DFT results

Within rVV10, C3H5N3O4 (Cc) (at 6 GPa) (remark: without LO-TO splitting) is found to have an ω_max(Γ) of 3299 cm^-1. As measured, C3H5N3O4 (Cc) at ambient pressure has a highest zone-centre phonon of 3142 cm⁻¹ (infrared).

Rh7Au2 (P-31m, #162) was studied in SevenNet-l3i5 (machine-learned potential), where its Hill shear modulus equals 60.10 GPa, its VRH Young's modulus equals 165.1 GPa, its single-crystal elastic constant C11 equals 329.9 GPa, its single-crystal elastic constant C12 equals 188.0 GPa, its single-crystal elastic constant C13 equals 152.7 GPa and its single-crystal elastic constant C33 equals 309.9 GPa.

Within DFT-HSE06, Mn2FeCoC4 (I-4) (remark: doubtful: it includes the strain energy of another functional's geometry) is found to have an enthalpy of formation of 1.03 eV atom⁻¹.

Within rSCAN, FePt6Zn (P4/mmm, #123) is found to have a net magnetic moment μ of 0.58 μB/atom.

Within DFT-HSE06, HfSi3C4 (Amm2, #38) (Imm2 site ordering, fraction of unlike pairs = 42%) is found to have a cell volume per atom of 11.6 Å³ per atom.

Within GW (G₀W₀@r²SCAN), Mg2Be2Zn3S7 (Cm, #8) is found to have a theoretical smallest valence-to-conduction band gap at the same k-point of 4.553 eV.

Within PBEsol+D3(BJ), BaCa2NP (P4/mmm, #123) (cell parameters taken from SrCa2NP) is found to have an electronic DOS in a window of about ±0.2 eV centered on the Fermi energy of 0.196 states/eV per atom.

RuNi3Al4 (P4/mmm, #123) was studied in DFT-r2SCAN, where its lowest zone-centre optic mode frequency (negative when imaginary) equals 164.9 cm^-1.